Simulation summary

PBE predicts that Zr2CN (space group R-3m, no. 166) has a N(E) within ~0.2 eV of EF of 0.254 states/eV per atom and a Fermi-surface average of vF of 8.251 10⁵ m/s.
vdW-DF-cx predicts that L12 TiPd3 (space group Pm-3m) (+1.6% uniaxial strain along [001], other dimensions held) (remark: doubtful) has a N(E) within ~0.2 eV of EF of 0.359 states/eV per atom.
WC predicts that YCd (space group Pm-3m, no. 221) has a N(E) within ~0.2 eV of EF of 1.151 states/eV per atom and a Fermi-surface average of vF of 3.027 10⁵ m/s.
rSCAN gives AuInBi (space group P4/nmm, no. 129) (remark: doubtful) a N(E) within ~0.2 eV of EF of 0.392 states/eV per atom.
r²SCAN predicts that Ti4CN2 (space group I4/mmm) has a N(E) within ~0.2 eV of EF of 0.588 states/eV per atom.
PBEsol gives Pt2Si (space group I4/mmm) (+3% biaxial strain in the (001) plane) a N(E) within ~0.2 eV of EF of 0.471 states/eV per atom, a Fermi-surface average of vF of 5.927 10⁵ m/s, an orientationally averaged unscreened plasma frequency of 6.632 eV, an unscreened plasma energy in the basal plane of 6.954 eV, a c-axis Drude plasma frequency of 5.936 eV and a direction-averaged ρλ of 9.731 10⁻¹⁶ Ω m².
r2SCAN+D3(BJ) predicts that Ta2CuAl5 (space group P4/mmm, no. 123) has a N(E) within ~0.2 eV of EF of 0.480 states/eV per atom.
GFN1-xTB (tight binding) gives titanium monosulfide (TiS) (space group P-6m2, no. 187) a N(E) within ~0.2 eV of EF of 2.061 states/eV per atom and a Fermi-surface average of vF of 0.609 10⁵ m/s.
PBEsol predicts that C15 Rh2La (space group Fd-3m, no. 227) has a N(E) within ~0.2 eV of EF of 0.476 states/eV per atom, an orientationally averaged unscreened plasma frequency of 3.554 eV and a direction-averaged ρλ of 18.13 10⁻¹⁶ Ω m².
PBEsol gives titanium (Ti) (space group Fm-3m, no. 225) a N(E) within ~0.2 eV of EF of 1.639 states/eV per atom, a Fermi-surface average of vF of 3.589 10⁵ m/s, a shear modulus (VRH average) of 38.31 GPa, an isotropic Young's modulus in the Voigt–Reuss–Hill (VRH) scheme of 103.4 GPa, a single-crystal elastic constant C11 of 140.8 GPa and a single-crystal elastic constant C12 of 102.0 GPa. In experiments on Ti (P63/mmc), the Young's modulus is 110 GPa (annealed). In experiments on Ti (hexagonal, P63/mmc), the shear modulus is 44 GPa.
r²SCAN predicts that theta-TaN (space group P-6m2) (+2.25% uniaxial strain along [1-100]) has a N(E) within ~0.2 eV of EF of 0.022 states/eV per atom, an energy difference ΔE with respect to the unstrained lattice of 9.841 meV/atom and a uniaxial normal stress (compression negative) of 12.97 GPa.
LDA predicts that WC-type NbN (space group P-6m2) (+1% uniaxial strain along [11-20]) has a N(E) within ~0.2 eV of EF of 0.125 states/eV per atom, an orientationally averaged unscreened plasma frequency of 1.787 eV, a direction-averaged ρλ of 51.88 10⁻¹⁶ Ω m², an energy difference ΔE with respect to the unstrained lattice of 1.734 meV/atom and a uniaxial normal stress (compression negative) of 5.356 GPa. As measured, NbN (Fm-3m) has a plasma energy of 7.17 eV (film, 295 K, Drude-Lorentz fit to published optical spectra).